DFT results

| Formula | Space group | measured | Theory | Result |
|---|---|---|---|---|
| MoPd3 | R-3m | - | r2SCAN | free-carrier plasma frequency 6.66 eV; Fermi velocity vF (rms) 4.59 ×10⁵ m/s; ρλ 6.41 ×10⁻¹⁶ Ω m²; smallest principal plasma frequency 4.93 eV; maximum Drude plasma frequency 7.38 eV; ρλ product along the best axis 5.16 ×10⁻¹⁶ Ω m² |
| C7H5ClN4O | No. 14 | - | r2SCAN+rVV10 | effective mass mn* for electrons 16° away from the a axis 4.1 m0; effective electron mass in the b direction 8.2 m0; effective mass of electrons at an angle of 16° to the normal of the ab plane 8.4 m0 |
| β-Ni2As2O7 | C2/m | Ni2As2O7 (P1): volume = 11.44 Å³/atom (295 K, diffraction) | r2SCAN+U | cell volume per atom 11.6 Å3/atom |
| YIr6Ge3Si | P-6m2 | - | r2SCAN | bulk elastic modulus 241 GPa |
| Na2In | C2221 | - | r2SCAN | shortest In–In bond length 3.06 Å; Na–In nearest-neighbor distance 3.18 Å; shortest Na–Na bond length 3.27 Å |
| Pr2Pd2O7 | No. 227 | - | r2SCAN | VB1–VB2 splitting 0.00 eV |
| C10H8N2S2 | No. 20 | - | r2SCAN+rVV10 shifted to the HSE06 gap | na(589 nm) 2.05; real part of the refractive index for E ∥ b at 589 nm 1.89; refractive index nc at 589 nm 1.92 |
| WMnB | No. 62 | - | r2SCAN | magnitude of ms(Mn) with SOC 1.91 μ_B; total spin moment (SOC included) 1.90 μB per formula unit |
| Nd3BeCrS7 | No. 173 | - | r2SCAN | C11 108 GPa; C12 30.3 GPa; C13 43.7 GPa; C33 103 GPa; C44 40.7 GPa |
| Sc6VBi2 | No. 189 | - | r2SCAN | m(V) -2.12 μ_B |
| CoNi | No. 12 | - | r2SCAN | average QTAIM charge of Co 0.12 e; average QTAIM charge of Ni -0.12 e |
| Cu6GaGe | No. 25 | - | r2SCAN | modulus of rigidity (G) 54.3 GPa; Young modulus 145 GPa; Poisson's coefficient ν 0.34; crystallographic density Dx 8.87 g cm⁻³; bulk modulus −V(∂P/∂V) 147 GPa; A^U 0.08 |
| Hg3O2(SO4) | P3121 | - | HSE06 | calculated band gap 2.16 eV |
| Sc8Ge3PS4 | No. 166 | - | r2SCAN | colour parameter L* 71; a* value 0.00; CIE b* 5; chroma C* 5 |
| ScTiRuRh | P4mm | - | r2SCAN | mean interband ε″ (800–2500 nm) 43 |
| Y2Si4CN6 | No. 14 | - | r2SCAN | rate of change of the band gap with pressure 22.3 meV/GPa; calculated hydrostatic deformation potential of the gap (dE_g/dlnV) -3.91 eV; calculated hydrostatic deformation potential of the lowest direct gap (dE/d ln V) -4.85 eV; bulk modulus −V(∂P/∂V) 175 GPa |